* TaN (space group I41md): AM05 theoretical electronic band gap 0.5 eV [measured: TaN (ε, hexagonal, P-62m): band gap = 0 eV (a metal, no gap)]
* zinc-blende ZnSe: DFT (PBEsol) theoretical electronic band gap 1.2 eV [measured: band gap = 2.67 eV (zincblende)]
* Ba3Sr3PbSnO2 (space group P-4m2): DFT-LDA mixing energy relative to Sr6PbSnO2 and Ba6PbSnO2 in the P4/mmm structure 19.89 meV/atom
* Hf3P2 (space group Pnma): DFT (PBEsol) lattice parameter along the a axis 10.09 Å, unit-cell parameter b 3.552 Å, unit-cell edge length c 9.760 Å [measured: a = 10.128, b = 3.571, c = 9.868 Å (293 K, diffraction, on the paper's own axes)]
* In2AlSb3 (space group P3m1): GLLB-SC theoretical electronic band gap 0.6 eV
* Sc2InN3 (space group Immm): DFT (PBE) theoretical electronic band gap 1.2 eV
* ordered Ba0.25Ca0.75FCl (space group I4mm): WC mixing energy relative to CaFCl and BaFCl in the P4/nmm structure 39.52 meV/atom
* LaAu(110) surface (space group Pm-3m), 21.0 Å film: DFT (PBE) (remark: doubtful: it includes the strain energy of another functional's geometry) surface energy 0.6 J/m²
* ordered W0.5Mo0.5Si2(110) surface (space group P4/mmm), 9.0 Å film: DFT (PBE) work function 4.3 eV
* cristobalite SiO2(001) surface (space group P41212), 7.0 Å film: DFT (PBEsol) ionization potential (IP) 8.1 eV [measured: SiO2 (amorphous): ionisation energy = 9.4 eV]
* ordered In0.5Ga0.5Sb0.25P0.75 (space group Fmm2): DFT (PBEsol) cell volume per atom 25 Å³ per atom
* Co2NiSi6 (space group P-3m1), arsenic dopant on a silicon site (next to 4 Co), 1 in 24: DFT (PBE) DOS within ~0.4 eV of EF 0.239 states/eV per atom
* W2MoSi6 (space group Fmmm): DFT (PBE) (remark: without LO-TO splitting) highest phonon wavenumber at q = 0 (without LO–TO splitting) 432 cm-1
* AlBN2 (space group P3m1): DFT (PBE) lattice parameter along the a axis 2.871 Å, unit-cell edge length c 4.688 Å, density 3.265 g/cm^3, average distance from each atom to its closest neighbor 1.649 Å, minimum interatomic distance 1.522 Å
* ordered In0.5Al0.25Ga0.25Te (space group P3m1), silicon dopant on an aluminum site, 1 in 4: r²SCAN+D3(BJ) (remark: doubtful: the moment doesn't fit the electron count, so bands are partly filled on this k-mesh) cell spin magnetic moment 0.556 μB, largest single-site spin moment (m_max) 0.106 μB
* ScIn3O6 (space group R3), calcium dopant on a scandium site, 1 in 4: DFT (PBE) theoretical largest Eg near the Fermi energy 2.355 eV, theoretical energy of the lowest unoccupied state relative to the highest occupied state 0.000 eV